Within r²SCAN+rVV10, Pd2CuIn (space group P4/mmm) is found to have a density of states within about 0.2 eV of the Fermi level of 0.213 states/eV per atom and a mean Fermi velocity of 6.796 10⁵ m/s.
Within evGW0@r²SCAN, Ca5MgTe5S (space group Cm) ((100)-plane biaxial strain: +0.75%) is found to have a theoretical smallest direct gap of 3.572 eV.
C6H4S4 (space group P-1) (at 4.5 GPa) was studied in DSH, where its theoretical band gap equals 2.8 eV.
Ir2Rh3Ag (space group P3m1) (uniaxial strain ∥ [0001]: +1.5%) was studied in DFT-PBEsol, where its density of states within about 0.2 eV of the Fermi level equals 1.237 states/eV per atom, its energy relative to the unstrained cell equals 3.077 meV/atom and its uniaxial stress, positive in tension equals 4.657 GPa.
Within HSE06@PBE, Cs2Te3 (space group Cmc21) (uniaxial strain ∥ [100]: -2%) is found to have a theoretical smallest direct gap of 1.201 eV.
Within DFT-r2SCAN, ordered BaZn3.5Cd0.5 (space group P-4m2) (uniaxial strain ∥ [110]: -1%) is found to have a volume of 23 Å³/atom.
Within DFT-PBEsol, Nb2MoAl (space group Fm-3m) is found to have a volume of 16 Å³/atom.
Within PBE0, InAl5SbAs5 (space group P3m1) is found to have an onset of strong absorption (10 per μm) of 3.626 eV, a reflectance at 589 nm of 25.54 %, a refractive index at 589 nm of 3.044, an extinction coefficient at 589 nm of 0.006, a refractive index at 193 nm of 2.119 and an extinction coefficient at 193 nm of 2.917.
Within MACE-MPA-0 (machine-learned potential), V3In (space group P63/mmc) (remark: without LO-TO splitting) is found to have a top optical phonon of 192 cm-1.
Within DFT-HSE06, Mg2Mn2S3Se (space group Cm) is found to have a largest spin moment on one atom of 4.471 μB.
Li2Pb2Se3 (space group C2/m) was studied in PET-MAD-S 1.6 (machine-learned potential), where its shear modulus (Hill average) equals 15.58 GPa, its Young's modulus (Hill average) equals 37.83 GPa, its Poisson's ratio (Hill average) equals 0.214, its longitudinal speed of sound in a polycrystal equals 2.668 km/s, its transverse speed of sound in a polycrystal equals 1.609 km/s and its elastic Debye temperature equals 178.3 K.
Within SevenNet-l3i5 (machine-learned potential), Re5Si (space group Cmmm) (remark: doubtful: the cell is unstable against strain in DFT) is found to have a bulk modulus of 317 GPa.
NpSn3 (space group Pm-3m) (+4.5% biaxial strain in the (001) plane) was studied in DFT-PBEsol, where its volume equals 25 Å³/atom. Experimentally, unstrained NpSn3 (Pm-3m) has a volume of 24.77 Å³/atom (diffraction).
Within DFT-r2SCAN, Mg2PbZn2Te5 (space group I-4m2) (lattice parameters set to Mg2CdZn2Te5 values) is found to have a theoretical band gap of 1.4 eV.
Within SOGGA, Ca2LaTaO6 (space group R-3) is found to have a bulk modulus of 134 GPa.
Within r²SCAN+D3(BJ), BiSbSe3 (space group C2/m) is found to have a volume of 28 Å³/atom.